First-principles data

## TiSiN in I41md, tetragonal
DFT-PBEsol results
remark: without LO-TO splitting
highest optical phonon frequency at Γ: 659 cm⁻¹

## alpha-B in R-3m, rhombohedral, under 10 GPa
DFT-PBEsol results
remark: without LO-TO splitting
highest optical phonon frequency at Γ: 1239 cm⁻¹

## WSiC2 in P3m1, trigonal
DFT-PBEsol results
remark: without LO-TO splitting
highest optical phonon frequency at Γ: 790 cm⁻¹

## ZrNbMoC2 in R3m
DFT-PBEsol results
remark: without LO-TO splitting
highest optical phonon frequency at Γ: 633 cm⁻¹

## rock-salt HfN in Fm-3m, +1.6% uniaxial strain along [110]
DFT-PBEsol results
remark: without LO-TO splitting
highest optical phonon frequency at Γ: 507 cm⁻¹

## ordered AlP0.5Sb0.5 in P3m1, trigonal, biaxial ε∥ = -4.5%, (0001) plane
DFT-PBEsol results
remark: without LO-TO splitting
highest optical phonon frequency at Γ: 424 cm⁻¹

## SiO2 in Cc, monoclinic
DFT-PBEsol results
remark: without LO-TO splitting
highest optical phonon frequency at Γ: 1231 cm⁻¹
experiment: SiO2 (rutile (stishovite), P42/mnm): highest zone-centre phonon = 967 cm⁻¹ (Raman scattering)

## NiAs-type BiNi
DFT-PBEsol results
remark: without LO-TO splitting
highest optical phonon frequency at Γ: 219 cm⁻¹

## Al2W4CN in P-3m1, trigonal
DFT (r2SCAN) results
remark: without LO-TO splitting
highest optical phonon frequency at Γ: 723 cm⁻¹

## NbHfC2 in R-3m, rhombohedral
DFT (r2SCAN) results
remark: without LO-TO splitting
highest optical phonon frequency at Γ: 700 cm⁻¹

## Bi2Mg2Ca in P-3m1, trigonal, under 2 GPa
DFT-PBEsol results
remark: without LO-TO splitting
highest optical phonon frequency at Γ: 244 cm⁻¹

## Al2CuRh in P4/mmm, tetragonal
DFT-PBEsol results
remark: without LO-TO splitting
highest optical phonon frequency at Γ: 371 cm⁻¹

## AlMo3 in Immm, orthorhombic
PET-OMat-S (machine-learned potential) results
remark: without LO-TO splitting
highest optical phonon frequency at Γ: 351 cm⁻¹

## ordered Ta0.5Nb0.5C in P-3m1, trigonal
DFT (LDA) results
remark: without LO-TO splitting
highest optical phonon frequency at Γ: 634 cm⁻¹

## Mg2SrSi2 in P-3m1, trigonal
DFT-PBEsol results
remark: without LO-TO splitting
highest optical phonon frequency at Γ: 283 cm⁻¹

## ordered In0.25Ga0.5Al0.25As in P-42m, tetragonal
DFT-PBEsol results
remark: without LO-TO splitting
highest optical phonon frequency at Γ: 348 cm⁻¹